Calculated properties

crystal  symmetry  system  theory  cell volume per atom [Å^3/atom]  measured
Mg2SnPbS2Se2  Cm  -  HSE06 hybrid DFT  23.1  -
HgCdSeTe  I212121  -  PET-OMAD-S (machine-learned potential)  31.4  -
TaV2Si6  C222  -  PET-OMat-S (machine-learned potential)  13.5  -
CoNiAs  P4/nmm  -  MACE-MPA-0 (machine-learned potential)  12.5  -
Ga5N2PAs2  Cm  -  PET-OMat-S (machine-learned potential)  17.7  -
Ag2CdSiSe3Te  Cm  under biaxial strain of +3% in the (100) plane  r2SCAN meta-GGA  27.9  -
NbRu  P4/nmm  -  AM05  15.6  NbRu (P4/mmm): volume = 15.88 Å³/atom (diffraction)
MoSi2-type Ti2Pd  -  under biaxial strain of +1.5% in the (110) plane  PET-MAD-S 1.6 (machine-learned potential)  16.2  unstrained Ti2Pd (I4/mmm): volume = 16.00 Å³/atom (diffraction)
Ti3Ru  Immm  -  DFT (PBEsol)  15.2  -
RbKP2F8  C2  -  r2SCAN meta-GGA  17.2  -
V2Al  I4/mmm  -  rev-vdW-DF2  14.1  -
Nb3TiMo4  P4/mmm  -  MACE-MPA-0 (machine-learned potential)  16.7  -
chalcopyrite CdSnAs2  I-42d  -  PET-OMat-S+D3(BJ) (machine-learned potential)  28.4  -
Zr2NbCo2  Immm  -  r2SCAN meta-GGA  16.8  -
SiC  Imm2  -  Tersoff (force field)  10.4  SiC (R3m): volume = 10.35 Å³/atom (diffraction)
InGaBAlP4  Pm  -  DFT (PBEsol)  19.0  -